Calculated properties

[HSEsol] cubic germanium(II) telluride [Fm-3m]: calculated direct band gap = 0.354 eV
[HSE06@PBE] InGaPAs [R3m]: calculated direct band gap = 0.762 eV
[revPBE] fluorite calcium difluoride: calculated direct band gap = 7.425 eV; vs experiment: smallest direct gap = 12.1 eV (far-UV reflectance)
[DFT (LDA)] diantimony tritelluride, isolated sheet: calculated direct band gap = 0.918 eV
[DFT-PBE] Y2GaAlN4 [P3m1], at 3 GPa: calculated direct band gap = 1.668 eV
[DFT-r2SCAN] In2AlBN4 [Cm], on the lattice of Ga2AlBN4: calculated direct band gap = 1.732 eV
[DFT-HSE06] BiSb3Se3Te3 [R3m], +2.4% biaxial strain in the (001) plane (remark: doubtful: the step to a band edge, which was taken from another method's bands, may not hold here): calculated direct band gap = 0.176 eV
[GW (G0W0 from PBE)] 2H-tungsten(IV) telluride: calculated direct band gap = 1.316 eV
[DFT-PBEsol] zinc-blende GaAs [F-43m], +6.75% shear strain between [110] and [001]: calculated direct band gap = 0.193 eV; vs experiment: unstrained GaAs (cubic, F-43m): band gap = 1.42 eV (direct)
[DFT-r2SCAN] scandium orthoaluminate [R3c]: calculated direct band gap = 5.380 eV
[HSE06@PBE] InGaO3 [R3c]: calculated direct band gap = 3.000 eV; vs experiment: InGaO3 (β-Ga2O3 type, C2/m): band gap = 3.3 eV (approximate)
[DFT-PBE] Ba2SrTi3O9 [Pm], -0.8% biaxial strain in the (001) plane: calculated direct band gap = 2.764 eV